First-principles data

According to PBEsol+DMFT at 600 K, paramagnetic, ZnCr$_2$Se$_4$ (Fd$\bar{3}$m) (double counting: following, kelvin: 600) has a paramagnetic DFT+DMFT gap of 1.1 eV, a maximum persistent local magnetic moment along one axis in the paramagnetic state (DMFT) of 3.2 μB and a largest instantaneous local magnetic moment along one axis from DMFT of 3.42 μB. When ZnCr2Se4 (Fd-3m) is measured, the optical gap is 1.28 eV (at room temperature, by optical measurement, on a single crystal).